Simulation summary

Crystal & Space group & System & expt. & Method & Remark & Result \\
\hline
NbNiSi & F-43m, no. 216 & at 1.5 GPa & - & DFT-LDA & - & calculated VBM–CBM gap 0.00 eV \\
K2LiVS4 & Fddd, no. 70 & - & - & PET-OMat-S (machine-learned potential) & - & average volume per atom 26.8 A^3/atom \\
SrGa2Al2 & C2/m, no. 12 & - & - & GGA-PBEsol & - & enthalpy of formation -0.33 eV per atom \\
HfW2TiO8 & P2/m, no. 10 & +2.4% biaxial strain in the (001) plane & - & r²SCAN & - & distance from tungsten to the furthest atom in its first coordination sphere 2.056 angstrom; perpendicular strain ε⊥ along the (001) normal -3.255 % \\
RuOS & Pmn2_1, no. 31 & +0.8% biaxial strain in the (001) plane & - & GGA-PBEsol & - & average volume per atom 12.0 A^3/atom \\
Ti2IrPtSi4 & Pm, no. 6 & - & - & GGA-PBE & - & enthalpy of formation -0.53 eV per atom \\
LiPS3 & C2/m & - & - & HSE06@PBE & - & calculated VBM–CBM gap 2.84 eV \\
tetragonal VIr & - & - & - & GGA-PBE & - & calculated VBM–CBM gap 0.00 eV \\
cubic GaN & - & +1.5% uniaxial strain along [111] & unstrained GaN (P63mc): volume 11.52 Å³/atom (diffraction) & GFN1-xTB (tight binding) & - & average volume per atom 13.0 A^3/atom \\
NiO & - & ultrathin sheet & - & r²SCAN & - & magnetic moment 0.70 Bohr magnetons per atom \\
Ga4AlAs5 & I-4 & -0.8% biaxial strain in the (001) plane & - & GFN1-xTB (tight binding) & - & average volume per atom 23.4 A^3/atom \\
TeSe & F-43m, no. 216 & - & - & revTPSS & doubtful: it includes the strain energy of another functional's geometry & enthalpy of formation 0.54 eV per atom \\
WMoS4 & - & ultrathin sheet, -1% biaxial strain in its plane & - & r²SCAN & - & E_vac − E_CBM 4.05 eV \\
Hf2TiN3 & Immm, no. 71 & +0.8% biaxial strain in the (001) plane & - & GGA-PBE & - & D(E) averaged from about 0.2 eV below to about 0.2 eV above EF 0.393 states/eV per atom; strain energy per atom 2.226 meV/atom; mean in-plane normal stress in the tension-positive convention 4.124 GPa \\
YSeH & P-6m2, no. 187 & - & - & GGA-PBE & - & direction-averaged hole mass mh (harmonic mean) 0.215 m0 \\
Ni3PtSi4 & Pm, no. 6 & +4.5% shear strain between [100] and [010] & - & WC & - & D(E) averaged from about 0.2 eV below to about 0.2 eV above EF 0.307 states/eV per atom \\